Computed values

evGW@r2SCAN gives wolframite-type ScTaO$_4$ (-1% [010] uniaxial strain) a computed energy band gap of 6.8 eV. r2SCANh gives RbNbO$_3$ (R3m, no. 160) (in the KNbO$_3$ lattice) a computed energy band gap of 3.3 eV. GGA-PBEsol gives Pb$_3$CdSTe$_3$ (R3m, no. 160) a computed energy band gap of 0.4 eV. r2SCAN+rVV10 predicts that Ti$_2$SSe$_3$ (P$\bar{1}$, no. 2) has a computed energy band gap of 0.0 eV. r2SCAN meta-GGA gives Sr2Zn3 (P-3m1) a computed energy band gap of 0.0 eV. AM05 predicts that AlPbO$_3$ (P$\bar{3}$1m, no. 162) (+0.5% [11$\bar{2}$0] uniaxial strain) has a computed energy band gap of 0.3 eV. MS1 gives MgAuF$_4$ (P2$_1$/c, no. 14) a computed energy band gap of 0.0 eV. sX-LDA predicts that α-GeSe (-0.5% [010] uniaxial strain) has a computed energy band gap of 1.1 eV. Experiment gives unstrained GeSe (Pnma) a band gap of 1.13 eV (single crystal, room-temperature absorption). GAM gives NiCuPb$_2$ (P$\bar{3}$m1, no. 164) a computed energy band gap of 0.0 eV. HSE06 hybrid DFT gives AgCuIn (I4mm, no. 107) (biaxially strained by -4.5% in the (100) plane) a computed energy band gap of 0.0 eV. AM05 gives RhCo$_3$Pt$_2$ (P2/m, no. 10) a computed energy band gap of 0.0 eV. r2SCAN+D4 gives BiSbTe3 (Pmn21) a computed energy band gap of 0.6 eV. HSE06 hybrid DFT gives K2NiF4-type Ca$_2$SiO$_4$ a computed energy band gap of 6.1 eV. N12 predicts that Ba$_3$Pd$_3$Zn$_3$GaSi$_2$ (Cm, no. 8) has a computed energy band gap of 0.0 eV. HSE06 hybrid DFT predicts that Y$_2$Pt$_3$PdSi$_2$ (P3m1, no. 156) (in the Y$_2$Pt$_3$PdGa$_2$ lattice) has a computed energy band gap of 0.0 eV. WC predicts that MgS (P4$_2$/mnm, no. 136) (at 4 gigapascals) has a computed energy band gap of 3.5 eV. sX-LDA predicts that GaGeIO6 (P312) has a computed energy band gap of 2.2 eV. GGA-PBEsol predicts that C40 CrSi$_2$ (P6$_2$22, no. 180) (biaxially strained by -1% in the (0001) plane) has a computed energy band gap of 0.4 eV. When unstrained CrSi2 (P6222) is measured, the band gap is 0.3 eV (300 K). DD-PBE0 gives CuAu-I GaAlAs$_2$ a computed energy band gap of 1.6 eV. GGA-PBEsol predicts that BaAu2HfSe3S (P1) (on the lattice of BaAg2HfSe3S) has a computed energy band gap of 0.5 eV. HSE06 hybrid DFT gives Sc$_2$RuMg$_2$ (I4/mmm, no. 139) a computed energy band gap of 0.0 eV. r2SCAN+D4 gives CuPN2 (I-42d) (-1.2% uniaxial strain along [001]) a computed energy band gap of 2.1 eV. optB88-vdW gives CdGa$_4$P$_4$Te (R3m, no. 160) a computed energy band gap of 0.0 eV. PBEsol+D3(BJ) predicts that InSb$_3$SSe$_5$ (Cm, no. 8) has a computed energy band gap of 0.4 eV.